Simulation summary

HgCd(SCN)4 [I-4] | DFT (r2SCAN) | volume 20.4 A^3/atom
HfTaH4 [P4/mmm] | DFT (r2SCAN) | volume 8.1 A^3/atom
CsPd4Bi5 [P-6m2] | r2SCAN+rVV10 | volume 26.8 A^3/atom
Na2ZnBeF6 [Fm-3m] | r2SCAN+U | volume 10.4 A^3/atom
KNi2CoO6 [P-31m] | r2SCAN+U | volume 12.9 A^3/atom
KNbB2O6 [Pmn21] | r2SCAN+rVV10 | volume 13.2 A^3/atom
Pd2InSb [Fm-3m] | hybrid DFT (HSE06) | volume 18.4 A^3/atom
TlSbO3 [P-31c] | optB86b-vdW | volume 17.9 A^3/atom; vs observed: TlSbO3 (P6322): volume 17.40 Å³/atom (diffraction)
Na2PdF4 [P21/c] | r2SCAN+rVV10 | volume 13.3 A^3/atom
Lu2NCl2 [P-3m1] | rev-vdW-DF2 | volume 19.0 A^3/atom
BaSiSe3 [Cmc21] | r2SCAN+rVV10 | volume 28.1 A^3/atom
CsSbO(OH)4 [I222] | hybrid DFT (HSE06) | volume 11.6 A^3/atom